According to PET-OMAD-S (machine-learned potential), Mg4SSe2Te [C2/m] (remark: without LO-TO splitting) has a top optical phonon of 316 cm-1. At the PBEsol level, GaAu2MgBa [I-4m2] (remark: without LO-TO splitting) shows a top optical phonon of 235 cm-1. Experimentally, unstrained InCuO2 (3-layer polytype, R-3m) has a highest zone-centre phonon of 678 cm⁻¹ (powder, Raman). At the WC level, 3R-InCuO2 ([0001], [1-100] shear strain component = +2.4%) (remark: without LO-TO splitting) shows a top optical phonon of 652 cm-1. According to GFN1-xTB (tight binding), Al3Ga2InAs6 [P3m1] ((0001) biaxial strain, ε∥ = +4.5%, ε⊥ = 0) (remark: without LO-TO splitting) has a top optical phonon of 321 cm-1. According to r²SCAN, Al3LiAs2Se2 [P-4m2] (remark: without LO-TO splitting) has a top optical phonon of 411 cm-1. At the LDA level, stannite ZnCu2GeSe4 (remark: without LO-TO splitting) shows a top optical phonon of 266 cm-1. According to r²SCAN, SnPb3O6 [R-3] (under an applied pressure of 6 GPa) (remark: without LO-TO splitting) has a top optical phonon of 719 cm-1. At the rVV10 level, Sr2CdCl6 [P-31m] (at 1.5 GPa) (remark: without LO-TO splitting) shows a top optical phonon of 214 cm-1.